DFT results

r2SCAN meta-GGA run on WMoBC in Cmcm finished: volume = 10.3 Å³ per atom
r²SCAN+rVV10 run on tetragonal BaPt2Al2 in P4/nmm, no. 129 finished: share of sunlight that a flat surface absorbs = 34 %, ratio of the second-greatest to the greatest of the three principal plasma energies = 1, mean absorption of a small sphere in water from 400 to 700 nm = 30.8 μm² per μm³
r2SCAN meta-GGA run on tetragonal ErPt2B2C in I4/mmm, no. 139 finished: density = 12.87 g/cm³, energy above competing phases = 92 meV/atom, states at Fermi level = 0.37 per eV per atom
r2SCAN meta-GGA run on rhombohedral Ra2PdZrO6 in R3m, no. 160 finished: static dielectric constant = 21.9
HSE06 hybrid DFT run on post-perovskite CaPtO3 finished: volume = 11.3 Å³ per atom; vs measured: volume 11.40 Å³/atom (diffraction)
DFT (PBE) run on trigonal CaNb2As2P in P-3m1, no. 164 finished: volume = 19.7 Å³ per atom
r2SCAN meta-GGA run on RbHg(CO3)F in P-6 finished: formation energy = -1.61 eV per atom
r²SCAN+rVV10, for the best-conducting or the mean polarisation run on Pt2Ga3Al in Pn-3m finished: energy of the lowest plasmon for the best-conducting or the mean polarisation = 17.33 eV